First-principles data

- SiTe (R3m, #160): r²SCAN+rVV10 net magnetic moment 0.00 μB per atom
- Bi2MnO4 (P4/ncc, #130): r²SCAN+U density 7.86 g/cm³, energy above competing phases 73 meV/atom
- YScO3 (P63cm, #185), temperature: 300: DFT (r2SCAN) lattice thermal conductivity in its best direction at 300 K by the Boltzmann equation in r2SCAN 11.85 W/(m K), mean lattice thermal conductivity with one isotope of each element at 300 K by the Boltzmann equation in r2SCAN 11.68 W/(m K), share of the heat-carrying phonons' scattering that is by four-phonon collisions at 300 K by the Boltzmann equation in r2SCAN 3.3 %, free path beyond which half of the heat is carried at 300 K by the Boltzmann equation in r2SCAN 68.9 nm, lattice thermal conductivity along a at 300 K by the Boltzmann equation in r2SCAN 11.85 W/(m K), lattice thermal conductivity along b at 300 K by the Boltzmann equation in r2SCAN 11.85 W/(m K) [lab value: YScO3 (cubic sesquioxide, Ia-3): thermal conductivity 4.1 W/(m K) (single crystal, undoped)]
- SrNd3Te4 (Pm-3m, #221), wavelength: 633, thickness: 10: DFT-PBEsol mean absorption of a small sphere in water from 400 to 700 nm 10.3 μm² per μm³, mean absorption of a small sphere in water from 700 to 1350 nm 25.6 μm² per μm³, mean ε2 of the transitions between bands from 800 to 2500 nm 2.9
- MnAg3 (Imma, #74): DFT-PBEsol phonon-limited resistivity at 300 K along the best direction 10.51 μΩ cm, size of the mean spin polarisation of a current that phonons alone scatter 0.00 %, largest spin polarisation along any direction of a current that phonons alone scatter 0.00 %
- CaMnSiS4 (Ama2, #40): hybrid DFT (HSE06) highest vibration at Γ, without the longitudinal shift, in HSE06 557 cm⁻¹
- AsPO4 (R3, #146): r²SCAN+rVV10 volume 13.7 Å³ per atom [lab value: AsPO4 (Pnma): volume 12.71 Å³/atom (diffraction)]
- Ag3PSe4 (C2, #5), temperature: 600, doping: 21: r²SCAN with spin-orbit coupling conductivity mass with 10²¹ electrons per cm³ at 600 K 0.91 mₑ, peak power factor with electrons at 600 K for 10 fs 5.6 μW/(cm K²), peak power factor with electrons at 600 K for 10 fs along the best axis 26.7 μW/(cm K²), conductivity mass with 10²¹ holes per cm³ at 600 K 1.86 mₑ, peak power factor with holes at 600 K for 10 fs 40.8 μW/(cm K²), peak power factor with holes at 600 K for 10 fs along the best axis 55.4 μW/(cm K²)
- Nb4MoGaAl2 (Fmmm, #69): DFT (r2SCAN) volume 16.7 Å³ per atom
- Sc4Ga2O9 (Cmc21, #36): PBE0 computed least direct gap 6.11 eV, density 4.57 g/cm³, energy above competing phases 41 meV/atom
- MgZnNi3O8 (R-3m): hybrid DFT (HSE06) net magnetic moment 0.00 μB per atom
- Al2IrO6 (P42/mnm): DFT (r2SCAN) computed band gap 0.00 eV
- Gd2MnAl3 (R-3m): DFT (r2SCAN) net magnetic moment 1.96 μB per atom
- Bi2Sb2TeSe5S2 (Cm): r²SCAN+rVV10 shear modulus 13 GPa, Young's modulus 34 GPa
- Re2OsIr (Pmm2): DFT (LDA) reflectance at 58.4 nm by TDDFT 42.6 %, reflectance at 30.4 nm by TDDFT 0.74 %, depth of absorption at 58.4 nm by TDDFT 3.7 nm, depth of absorption at 30.4 nm by TDDFT 22.9 nm
- Lu2Y2C3 (I213), temperature: 600, bands: hse06, carriers: holes, doping: 19: phonons at Γ and the response to a field (r²SCAN) static permittivity, as AMSET was given it 61.3, polar phonon's effective energy 40 meV
- BaIn2Se2 (R-3m, #166), carriers: both: HSE06 with spin-orbit coupling where it matters, over all directions mean electron effective mass 0.44 electron masses
- CdAsP (P41212, #92), temperature: 600, bands: hse06, carriers: electrons, doping: 19: AMSET without the carriers' screening of phonons (r²SCAN's bands fitted to HSE06's, with spin-orbit coupling) Seebeck coefficient with 10¹⁹ electrons per cm³ at 600 K by AMSET -453 μV/K, peak power factor with electrons at 600 K by AMSET 35.6 μW/(cm K²), peak power factor with electrons at 600 K by AMSET along the best axis 47.6 μW/(cm K²), ratio of the best axis's peak power factor with electrons at 600 K by AMSET to the worst axis's at that doping 4.1, peak figure of merit with electrons at 600 K for an assumed lattice 1.11
- Ba2GeSb2P2 (I212121, #24): r²SCANh computed least direct gap 1.17 eV, density 4.87 g/cm³, energy above competing phases 104 meV/atom
- AgRhSe2 (R3m, #160), element: Ag: r²SCAN+rVV10, harmonic lowest optical phonon at Γ (negative if imaginary) by r2SCAN 38 cm⁻¹, highest phonon at Γ without the LO shift by r2SCAN 258 cm⁻¹, lowest phonon among the waves that double the cell (negative if imaginary) by r2SCAN 4 cm⁻¹, most imaginary phonon (negative, or 0 if there is none) by r2SCAN -16 cm⁻¹, top of the phonon spectrum by r2SCAN 260 cm⁻¹
- Na3BiSe3 (P213, #198), carriers: electrons: HSE06 with spin-orbit coupling where it matters mean electron effective mass 1.45 electron masses
- CaMg8Ag4(100) slab (I4/mmm, #139): DFT (r2SCAN) surface energy 0.84 J/m²
- rock-salt GaN (Fm-3m, #225): a thermal average over PBEsol's bands (fitted to HSE06's) holes' conductivity mass on HSE06's bands 0.603 mₑ
- Na2ScAlS4 (P2/m): DFT (r2SCAN) formation energy -1.68 eV per atom